revTPSS run on WMo3 (Fm-3m), at 5 GPa finished: volume = 15.3 Å³/atom
SevenNet-l3i5 (machine-learned potential) run on TiTa (No. 129), +3% biaxial strain in the (100) plane finished: volume = 17.9 Å³/atom
SevenNet-0 (machine-learned potential) run on Zr2Al4C5 (No. 166) finished: volume = 12.2 Å³/atom; vs measured: Zr2Al4C5 (R3m): volume 11.86 Å³/atom (diffraction)
DFT-PBEsol run on Al3Te2Se2 (No. 12) finished: volume = 23.0 Å³/atom
HSE12 run on Cu6Ba3SiGe2 (No. 12), +2.25% biaxial strain in the (001) plane finished: volume = 22.9 Å³/atom
PET-OMat-S (machine-learned potential) run on In12NiCo (No. 139), +0.75% biaxial strain in the (110) plane finished: volume = 24.3 Å³/atom
hybrid DFT (HSE06) run on HgZnSTe (R3m) finished: volume = 27.3 Å³/atom
rev-vdW-DF2 run on antimony arsenide (No. 51), Pmma order with 67% unlike pairs finished: volume = 26.4 Å³/atom; vs measured: SbAs (R-3m): volume 25.35 Å³/atom (diffraction)
PET-MAD-S 1.6 (machine-learned potential) run on MgCd2Y3Au2Ag (Amm2), Amm2 order with 67% unlike pairs finished: volume = 22.7 Å³/atom
PET-OMat-S+D3(BJ) (machine-learned potential) run on C5H12Cl2N4OZn (P-1), at 6 GPa finished: volume = 8.3 Å³/atom; vs measured: C5H12Cl2N4OZn (P-1) at ambient pressure: volume 11.14 Å³/atom (100 K, diffraction)
DFT-PBEsol run on AgAuBa (No. 12) finished: volume = 27.5 Å³/atom
optB88-vdW run on Li4NI (No. 129) finished: volume = 21.8 Å³/atom
EAM (force field) run on FePdPt2Ni4 (P-4m2), at 6 GPa finished: volume = 11.9 Å³/atom
optB88-vdW run on palladium monosilicide (No. 221) finished: volume = 14.8 Å³/atom; vs measured: PdSi (Pnma): volume 14.51 Å³/atom (diffraction)
HSE06+D3 run on selenium monosulfide (No. 1), at 1.5 GPa finished: volume = 25.0 Å³/atom
PET-MAD-S 1.6 (machine-learned potential) run on CsRbH2 (P4/mmm), -2.4% biaxial strain in the (110) plane finished: volume = 24.7 Å³/atom
PET-OMAD-S (machine-learned potential) run on Bi2WO6 (C2/m), -2% biaxial strain in the (100) plane finished: volume = 13.5 Å³/atom; vs measured: unstrained Bi2WO6 (C2/m): volume 14.40 Å³/atom (diffraction)
PET-OMAD-S (machine-learned potential) run on Mo5Nb3 (No. 123) finished: volume = 16.1 Å³/atom
WC run on rock-salt scandium monoselenide, -3% biaxial strain in the (111) plane finished: volume = 19.3 Å³/atom; vs measured: unstrained ScSe (Fm-3m): volume 20.09 Å³/atom (diffraction)
rev-vdW-DF2 run on Sb4SSe3Te2 (No. 160) finished: volume = 28.3 Å³/atom
hybrid DFT (HSE06) run on HfZrO4 (Pm) finished: volume = 11.2 Å³/atom
HISS run on Co6TaSi5 (No. 65), at 6 GPa finished: volume = 10.5 Å³/atom
DFT-PBEsol run on RuKO3 (No. 14) (remark: doubtful: the cell isn't fully relaxed) finished: volume = 19.6 Å³/atom
DFT-PBEsol run on ZnMg4Se5 (No. 166) finished: volume = 19.8 Å³/atom
DFT-PBEsol run on Y5Zr3N8 (R-3m) finished: volume = 13.2 Å³/atom
PET-MAD-S 1.6+D3(BJ) (machine-learned potential) run on HgZn2MgS4 (No. 82) finished: volume = 21.5 Å³/atom
r²SCAN+D3(BJ) run on cyclododecasulfur (sulfur) finished: volume = 25.5 Å³/atom; vs measured: volume 26.05 Å³/atom (diffraction)
SevenNet-l3i5 (machine-learned potential) run on CrNb3N4 (No. 166) finished: volume = 10.3 Å³/atom
DFT-PBEsol run on AgCu7 (No. 225) finished: volume = 12.1 Å³/atom
DFT (r2SCAN) run on Zn2MnPbBaAs2O2 (No. 107) finished: volume = 18.7 Å³/atom
DFT (r2SCAN) run on Mn4P3 (No. 12), at 6 GPa finished: volume = 12.1 Å³/atom
r²SCAN+D3(BJ) run on Ga3V2Ti (No. 65) finished: volume = 14.0 Å³/atom